Simulation summary

PBEsol+SOC predicts that a neutral In vacancy in MgInGaO4 (space group Imma) (28-atom cell) has a net spin moment of the cell of 2.999 μB, a largest spin moment on one atom of 0.523 μB and a largest orbital moment on one atom, in size of 0.003 μB. r²SCAN gives the neutral titanium vacancy (VTi) in TiZrMg2N4 (space group P2/m) (pure-element reservoirs, 48-atom supercell) a formation energy of 11.1 eV. MS1 predicts that an yttrium atom occupying a lead lattice site (YPb) in rock-salt lead selenide (space group Fm-3m) (1 in every 16 substituted) (remark: doubtful: it includes the strain energy of another functional's geometry) has a substitution energy of -3.0 eV. When LaNbO4 (monoclinic fergusonite, C2/c) is measured, the band gap is 4.35 eV (powder, UV-vis diffuse reflectance). HSE predicts that LaNbO4 (space group I41/a) has a computed widest gap near the Fermi level of 5.884 eV and a computed gap between filled and empty levels of 5.884 eV. r2SCAN+SOC gives TiZr5C6 (100) (space group C2/m) (20.8 Å thick) (remark: doubtful: it includes the strain energy of another functional's geometry) a surface energy of 1.6 J/m². r²SCAN gives a neutral H interstitial in Ba2TlNbO6 (space group R-3) (30-atom cell, from the pure elements) a formation energy of 0.9 eV. r2SCAN+rVV10 gives a palladium atom occupying a gold lattice site (PdAu) in Au2Nb (space group P6/mmm) (1 in every 18 substituted) a density of states within about 0.4 eV of the Fermi level of 0.309 states/eV per atom. r2SCAN+rVV10 gives Ni2PtCo (space group I-4m2) a density of states within about 0.4 eV of the Fermi level of 0.947 states/eV per atom, a spin polarisation near the Fermi level of -70.06 % and a largest spin moment on one atom of 2.051 μB. HSE gives Ag2SiS3 (100) (space group Cmc21) (17.1 Å thick) a computed band gap of 2.7 eV. GGA-PBEsol gives the (10-10) surface of Zr3Ru2NiGa3 (space group P-62m) (6.1 Å film) a surface energy of 2.2 J/m². r2SCAN+SOC predicts that a phosphorus atom occupying a sulfur lattice site (PS) in Sc4NS (space group C2/m) (1 in every 6 substituted) (remark: doubtful: it includes the strain energy of another functional's geometry) has a substitution energy of 1.0 eV. HSE predicts that Sn2GeSi (110) (space group I-42d) (4.3 Å film with H-terminated surfaces) has a computed band gap of 2.4 eV.